Computed values

Al_{Mg} in MgSnN2 in Pna21, no. 33 (equilibrated with the crystal's decomposition phases) was studied in r2SCAN with HSE06 band edges, where its midgap formation energy equals -0.10 eV.
SnTaS4 in C2/m, no. 12 was studied in r2SCAN+rVV10, where its calculated monolayer energy gap equals 0.00 eV.
The (0001) surface of TiPtGa in P63/mmc (ending in half a plane of Ti over PtGa) was studied in r2SCAN, where its workfunction equals 3.6 eV.
Within DD-RSH-CAM, V_{O} in quartz-type BAsO4 in P3121, no. 152 (6c lattice site at (0.13, 0.72, 0.29) in reduced coordinates) is found to have a trap level Et − Ev (2+/0) of 3.96 eV and a trap depth Ec − Et (2+/0) of 5.02 eV.
B_{Ge} in orthorhombic Ru2Ge3 (8d (0.17, 0.07, 0.59), at the defect's most favourable chemical potentials) was studied in r2SCAN with HSE06 band edges, where its defect formation energy ΔHD,q (q = 0, EF = EV) equals 1.66 eV and its defect formation energy ΔHD,q (q = -1, EF = EV) equals 1.66 eV.
Within r2SCAN with HSE06 band edges, V_{O} in wolframite InTaO4 (4g site at (0.24, 0.12, 0.6)) (remark: further charges may be stable) is found to have a no. of unpaired e⁻ (charge +2) of 0.00, a no. of unpaired e⁻ (charge 0) of 0.00, a no. of unpaired e⁻ (charge -1) of 1 and a no. of unpaired e⁻ (charge -2) of 0.00.
The (001) facet of Ca5Ga2N4 in Cmce, no. 64 (a half-occupied layer of Ca termination above CaN) was studied in r2SCAN, where its vertical relaxation of surface calcium (negative towards the centre of the slab) equals -0.05 Å.
tetragonal YOF was studied in r2SCAN, where its cell volume per atom equals 13 Å³/atom. Experimentally, YOF (R-3m) has a volume of 13.10 Å³/atom (diffraction).
The (110) surface of cubic La2O3 in Ia-3 (ending in LaO2 over O, from the bulk band edges) was studied in HSE06, where its VBM depth below vacuum equals 5.1 eV.
Within r2SCAN+rVV10 with HSE06 band edges, La_{Hg} in HgCd2Se2S in Cmc21, no. 36 (in the growth environment that most promotes this defect) is found to have a midgap formation energy of 0.88 eV.
The (01-1) surface of Sr2Sc2(B2O5)(BO3)2 in P-1 (ending in Sr over O) was studied in r2SCAN, where its energy of filled surface states above the top of the valence band equals 0.23 eV, its depth of empty surface states below the conduction band minimum equals 0.21 eV and its half the trace of the surface stress tensor (tensile positive) equals 0.0 N/m.
Within r2SCAN, the (001) surface of Ru2Sn3 in P-4c2 (ending in half a plane of RuSn2 over Ru) is found to have a workfunction of 4.5 eV.
The (100) facet of LaAu2GaSn in P4/nmm, no. 129 (LaAu2GaSn termination above LaAu2GaSn) was studied in r2SCAN, where its half the trace of the surface stress tensor (tensile positive) equals 2.4 N/m.
N_{S} in Th2S5 in Pbcn, no. 60 (8d: 0.1, 0.4, 0.15) was studied in r2SCAN with HSE06 band edges (remark: further charges may be stable), where its ZPL (e⁻ capture at q = 0) equals 2.06 eV, its reorganization energy for electron capture by the q = 0 defect equals 0.67 eV, its ⟨ħω⟩ (e⁻ capture, initial q = 0) equals 42 meV, its classical energy barrier to non-radiative electron capture by the defect in charge state 0 equals 0.71 eV, its PL peak position for radiative electron capture by the 0 charge state equals 1.39 eV and its PL FWHM (300 K, electron capture, initial charge 0) equals 0.48 eV.
Within r2SCAN, a neutral N vacancy in Y2(CN2)3 in C2/m (site 4i at 0.01 0 0.24, N-rich) is found to have a formation enthalpy of 3.3 eV.
Within r2SCAN, the (010) facet of Ti3VC3 in Cmcm, no. 63 (V termination above Ti2C3) is found to have a workfunction of 4.2 eV.
The (10-10) facet of hcp Ni (Ni termination above Ni) was studied in r2SCAN, where its half the trace of the surface stress tensor (tensile positive) equals 1.9 N/m.
A small hole polaron in Ba3Al(BO3)3 in R-3, no. 148 was studied in r2SCAN, where its polaron self-trapping energy equals 0.76 eV, its level energy relative to the VBM (E − E_VBM) equals 1.95 eV and its strain energy of the distorted lattice equals 1.19 eV.
A neutral Al vacancy in YV2Al20 in Fd-3m (site 16c at 0 0 0, Al-rich) was studied in r2SCAN, where its unrelaxed formation energy E_f equals 0.53 eV and its change in total magnetization equals 0.0 Bohr magnetons.
TaSe2 in R3m, no. 160 (layer: kind 1 of 2) was studied in r2SCAN+rVV10, where its single-layer strain on separation from the parent crystal equals 0.6 %, its bulk interlayer spacing equals 6.36 Å and its minimum interlayer atom–atom distance equals 3.64 Å.
Within r2SCAN, the (20-21) surface of Y2PtSi3 in P6/mmm (ending in PtSi3 over 4 Y) is found to have a half the trace of the surface stress tensor (tensile positive) of 1.1 N/m.
Within HSE06, the (100) facet of VO3 in C2/m, no. 12 (O termination above O, from the bulk band edges) is found to have a VBM depth below vacuum of 8.1 eV.
The (130) facet of Zr3PbO in Cmcm, no. 63 (Pb termination above 3 Zr) was studied in r2SCAN, where its workfunction equals 3.7 eV.
Within r2SCAN, the (01-12) facet of Al2S3 in R-3c, no. 167 (S termination above Al) is found to have a surface formation energy of 0.6 J m⁻².
The (110) facet of AlSbO4 in I41md, no. 109 (2 O termination above AlSb, from the bulk band edges) was studied in r2SCAN, where its VBM depth below vacuum equals 8.4 eV.
Within r2SCAN, the (100) facet of La2PdPt in Amm2, no. 38 (LaPd termination above LaPt) is found to have a workfunction of 3.1 eV.
The (012) surface of K2(OH)Br in P21/m (ending in H (out of KHBr) over O, K, KBr (out of KHBr) and KHBr) was studied in r2SCAN, where its energy of filled surface states above the top of the valence band equals 0.43 eV and its half the trace of the surface stress tensor (tensile positive) equals 0.2 N/m.
Within r2SCAN, the (010) facet of ferroelectric KH2PO4 (H termination above O and O, from the bulk band edges) is found to have an E_vac − E_CBM of 0.6 eV.
Within r2SCAN+rVV10, the (110) facet of Rb2PuCl5 in Pnma, no. 62 (Cl termination above Cl) is found to have a surface formation energy of 0.3 J m⁻².
Within r2SCAN, neutral V_{Ru} in ScRuSi in P-62m, no. 189 (Ru-rich) is found to have an unrelaxed formation energy E_f of 3.00 eV and a change in total magnetization of 0.0 Bohr magnetons.
Within r2SCAN, the (001) facet of ZrNbCo2 in P21/m, no. 11 (Zr termination above Co) is found to have a half the trace of the surface stress tensor (tensile positive) of 2.0 N/m.
The (001) facet of LaPd6Bi in P4/mmm, no. 123 (a half-occupied layer of PdBi termination above 2 Pd) was studied in r2SCAN, where its workfunction equals 4.2 eV.